RbI (Fm-3m), using the KI cell parameters by RPBE => calculated direct band gap 4.237 eV; vs observed: unstrained RbI (rocksalt, Fm-3m): band gap = 6.1 eV
GeTiO3 (Amm2) by r2SCAN => calculated direct band gap 2.514 eV
WAsBr, sheet, +0.5% biaxial strain in its plane by PBEsol => calculated direct band gap 0.876 eV
LaAgO2 (R-3m) by PBEsol+D3(BJ)+U => calculated direct band gap 3.083 eV
h-BN, -1% uniaxial deformation along [11-20] by PBE0@PBE (remark: doubtful: the step to a band edge, which was taken from another method's bands, may not hold here) => calculated direct band gap 5.582 eV; vs observed: BN (hexagonal (h-BN), P63/mmc): smallest direct gap = 6.4 eV (film, 300 K, photocurrent spectroscopy)
TiSn3S7Te (R3m), (0001) plane strained biaxially by +1.5%, remaining dimensions unchanged by PBE (remark: doubtful: the gap is so narrow that the bands may be crossed or inverted) => calculated direct band gap 0.373 eV
Rb4Br3Cl (Im-3m) by HSE06@PBE => calculated direct band gap 5.501 eV
CaBi2SnO6 (R-3) by WC => calculated direct band gap 2.765 eV